DFT results

Experimentally, CsCu2I3 (Cmcm) has a volume of 34.94 Å³/atom (diffraction). Calculations on CsCu2I3 in Cmcm with WC yield a volume of 33 Å³ per atom.
Calculations on Cs$_2$Na$_2$Sb$_2$O$_5$ in No. 8 (biaxial ε$_∥$ = +2%, (010) plane) with MACE-MPA-0 (machine-learned potential) yield a volume of 27 Å³ per atom.
Calculations on TiSn$_3$S$_7$Te in No. 160 (biaxial ε$_∥$ = -1.5%, (0001) plane) with PET-MAD-S 1.6 (machine-learned potential) yield a volume of 24 Å³ per atom.
Calculations on PtPdGeSi in No. 26 (under uniaxial strain of -0.8% in the [001] direction) with r2SCAN yield a volume of 16 Å³ per atom.